DFT results

1. Cs2LiAgCl4 [P4mm]: GGA-PBEsol volume per atom 29 A^3/atom
2. AuCu3-type YSn3 [Pm-3m, No. 221]: r²SCAN (remark: without LO-TO splitting) highest-frequency Γ mode without LO–TO splitting 146 1/cm
3. α-MgCl2 [R-3m], at 1 GPa: PBE+D3(BJ) volume per atom 21 A^3/atom [measured: MgCl2 (R-3m) at ambient pressure: volume = 21.88 Å³/atom (diffraction)]
4. CoPt [Pm-3m, No. 221]: PW91 volume per atom 14 A^3/atom [measured: CoPt (P4/mmm): volume = 13.34 Å³/atom (diffraction)]
5. ordered WS1.5Te0.5 [Pmc2_1, No. 26]: DFT-LDA computed lowest direct bandgap 1.187 eV
6. AcH2 (actinium dihydride) [Fm-3m, No. 225], -0.75% uniaxial strain along [111]: SevenNet-l3i5 (machine-learned potential) wavenumber of the lowest-lying optical phonon at the Brillouin zone centre (negative if imaginary) 705.1 1/cm
7. wurtz-stannite Li2CdSnS4: DFT-LDA computed lowest direct bandgap 1.842 eV [measured: band gap = 3.26 eV (powder, diffuse reflectance)]
8. spinel silicon nitride, -2.4% biaxial strain in the (001) plane: HSE06@PBE computed lowest direct bandgap 4.629 eV [measured: unstrained Si3N4 (cubic spinel, Fd-3m): band gap = 4.8 eV (powder, soft X-ray absorption and emission spectroscopy)]